S2Se2SiSn2 [Cm, no. 8] by AM05 (remark: doubtful: it includes the strain energy of another functional's geometry) -> formation energy from the elements -0.43 eV/atom
Ca-Zn-Ga compound CaZnGa3 [I4mm, no. 107] by PET-MAD-S 1.6 (machine-learned potential) -> cell volume per atom 19.2 Å³ per atom
iridium nickel boride (Ir3NiB3) [R-3, no. 148] by r2SCAN -> a-axis lattice constant 6.245 angstrom, length of lattice vector c 13.62 angstrom
SrBi2HfO6 [R3] by PBEsol -> m_e* 0.87 m_e
CuCoNiO4 [Imma], neutral Co vacancy, 28-atom cell by PBEsol+DMFT -> largest lasting magnetic moment of any d shell in the paramagnetic regime 0.809 Bohr magnetons, maximum equal-time d-shell moment 1.245 Bohr magnetons
double perovskite La2NiO6Ru, (010)-oriented surface, 5.6 Å film by r2SCAN -> magnetic moment per atom 0.40 Bohr magnetons per atom
HfZrMoN3 [P63mc], Sn substituting for Mo, 1 in 8 by N12 -> electronic DOS in a window of about ±0.4 eV centered on the Fermi energy 0.474 states/eV per atom
titanium tantalum phosphide (Ti2TaP) [Cmcm, no. 63] by r2SCAN+D3(BJ) -> cell volume per atom 15.2 Å³ per atom
Sc-Ru-Ga-Al compound Sc3RuGa2Al3 [P-62m, no. 189], (10-10)-oriented surface, 17.2 Å film by r2SCAN -> work function Φ 3.64 eV
tantalum nickel telluride (TaNi2Te3), Mn_Ni (9-fold site) in a sheet, 1 in 12 by PBEsol -> electronic DOS in a window of about ±0.4 eV centered on the Fermi energy 0.567 states/eV per atom, spin polarization near the Fermi level -4.46 %, total spin moment per cell 3.212 Bohr magnetons, maximum site-projected spin moment 2.673 Bohr magnetons
ordered GaSb0.25As0.75 [Amm2, no. 38] by HSE06 -> calculated band gap 0.81 eV; vs observed: GaSb0.25As0.75 (alloy, F-43m): band gap 1.08 eV (film, 300 K, photoemission)
barium lanthanum ruthenium oxide (Ba2LaRuO6) [R-3, no. 148], S_O, 1 in 18 by r2SCAN+rVV10 (remark: not the ground state) -> total spin moment per cell 9 Bohr magnetons, maximum site-projected spin moment 1.795 Bohr magnetons
NaSr4Ta3O12 [Im-3m] by r2SCAN+rVV10 -> formation energy from the elements -3.20 eV/atom
X2 phase yttrium orthosilicate, Pb_Y (6-fold site), 1 in 8 by mBJ -> total spin moment per cell 1 Bohr magnetons, maximum site-projected spin moment 0.258 Bohr magnetons
rubidium vanadium bromide (RbVBr3), (10-10) film, about 13 Å thick, with Na for the outermost Rb by HSE06 -> EA 2.14 eV
ordered PtSe1.5Te0.5 [Pm, no. 6], sheet, 1 layer by LDA (remark: doubtful) -> IP 5.28 eV
Cd3Mg2STe4 [Imm2, no. 44] by HSE06 -> cell volume per atom 32.3 Å³ per atom
Ba-Cd compound BaCd [Pm-3m, no. 221], (110)-oriented surface, 11.7 Å film by LDA -> electronic DOS in a window of about ±0.2 eV centered on the Fermi energy 0.907 states/eV per atom
zirconium lead oxide (ZrPbO4) [I41md, no. 109], (110)-oriented surface, 7.4 Å film by TASK -> IP 7.79 eV
copper gallium aluminum oxide (Cu2GaAlO4) [Pmma, no. 51], neutral F_i, 32-atom cell by mBJ -> total spin moment per cell 1 Bohr magnetons, maximum site-projected spin moment 0.420 Bohr magnetons
BLaS3 [P21/m, no. 11], (100)-oriented surface, 10.0 Å film by r2SCAN -> calculated band gap 1.96 eV; vs observed: bulk BLaS3 (Pna21): band gap 2.9 eV (powder, diffuse reflectance)
tin cadmium sulfide (SnCd3S4) [I-42m, no. 121] by HSE06 -> volumetric mass density 4.407 g/cm³, mean distance to the closest neighbouring atom 2.587 angstrom, a-axis lattice constant 6.049 angstrom, length of lattice vector c 12.03 angstrom, mean interatomic distance between cadmium and its 4 nearest neighbouring atoms 2.564 angstrom
Ag4Cd2SeSn2Te7 [Cm, no. 8], middle pair by GAM (remark: doubtful: it includes the strain energy of another functional's geometry) -> pair association energy (negative favors association) -0.008 eV
Ag-Co-Cu-Al compound AgCo3CuAl3 [P4mm, no. 99] by LDA -> magnetic moment per atom 0.39 Bohr magnetons per atom